DFT results

- In3GaO6 (R3), -0.8% biaxial strain in the (10-10) plane: PBEsol V/N 12 A^3/atom
- Cr2MoO9 (Cmmm), in the W2MoO9 lattice: PBE avg. NN distance rNN 1.886 Å, average Cr-site bond length (6 nearest neighbors) 1.893 Å
- MgAl2S2Se2 (I41md): PET-OMAD-S (machine-learned potential) V/N 20 A^3/atom
- ScAlN2 (P4/mmm): r2SCAN V/N 10 A^3/atom
- PdSe2 (palladium diselenide) (Pa-3), P = 3 GPa: PBEsol calculated band gap Eg 0.0 eV [expt.: PdSe2 (layered pentagonal, Pbca) at ambient pressure: band gap = 0.49 eV (300 K, photoconductor spectral response)]
- WMo3S6Se2 (P3m1): PBE+D3(BJ) V/N 18 A^3/atom
- Pd2Ge (P63/mmc), at 6 GPa: PBE ΔV/V -3.635 %
- Sc2GaAlO6 (Cm), under uniaxial strain of -1.5% in the [100] direction: PBEsol cell parameter a 11.59 Å, lattice parameter b 3.058 Å, unit-cell parameter c 6.389 Å, mass density 4.319 g/cm³, avg. NN distance rNN 1.921 Å, minimum distance from Al to its nearest neighbors 1.894 Å
- YMn2Ge2C (P4/mmm): PBE formation energy from the elements -0.4 eV atom⁻¹
- Ga3AlAs3Sb (Amm2): r2SCAN V/N 24 A^3/atom
- LiAuCl2 (R-3m), P = 9 GPa: PBEsol V/N 16 A^3/atom
- Zr2Co2In (P4/mbm): PBEsol mass density 8.400 g/cm³, avg. NN distance rNN 2.630 Å, cell parameter a 7.094 Å, unit-cell parameter c 3.261 Å, average Co-site bond length (9 nearest neighbors) 2.674 Å [expt.: a = 7.205, c = 3.316 Å (powder, X-ray diffraction)]
- Sr2CrReO6 (strontium chromium rhenium oxide) (Fm-3m), (111)-plane biaxial strain: -3.6%: PBE (remark: doubtful) electronic density of states near the Fermi level (within about 0.2 eV) 0.221 states/eV per atom, spin polarization near EF -99.50 %, maximum local spin moment 2.164 Bohr magnetons
- MoWTe4 (P-3m1): HSE06@PBE calculated band gap Eg 1.1 eV
- ThPb (Pm-3m): BLYP (remark: doubtful) average Fermi velocity 2.928 10⁵ m/s
- Ti3MoN2 (Imm2), -3% biaxial strain in the (100) plane: r2SCAN d_max from Ti to its first coordination shell 2.153 Å, lattice strain Δd/d0 of the (100) planes 3.226 %
- BaSeO4 (barium selenate) (F-43m), in the BaSO4 lattice: r2SCAN calculated band gap Eg 4.2 eV
- HfSi2O6 (C2): SevenNet-l3i5 (machine-learned potential) formation energy from the elements -3.0 eV atom⁻¹
- ordered PbTe0.75Se0.25 (R3m): PBEsol calculated minimum direct band gap 0.286 eV
- ordered In0.5Ga0.5N (P3m1): PBE Debye temperature from elastic constants 456.5 K
- GdSc3O6 (Cm): PBE mass density 4.481 g/cm³, avg. NN distance rNN 2.036 Å, cell parameter a 13.54 Å, lattice parameter b 3.414 Å, unit-cell parameter c 6.395 Å, β (conventional cell) 103.3 deg
- NdBi2O4Br (P4/mmm): PW91 (remark: doubtful) electronic density of states near the Fermi level (within about 0.2 eV) 1.861 states/eV per atom, spin polarization near EF 98.77 %
- Hg6S2Se3Te (P3m1), (0001)-plane biaxial strain: -2%: Stillinger-Weber (force field) ΔE vs. the undeformed cell 5.939 meV/atom, average in-plane stress (σxx + σyy)/2 (tensile > 0) -1.734 GPa
- TiSn3S4Se4 (Cm), under uniaxial strain of -1.5% in the [100] direction: r2SCAN ΔE vs. the undeformed cell 1.248 meV/atom, tension-positive uniaxial stress -1.012 GPa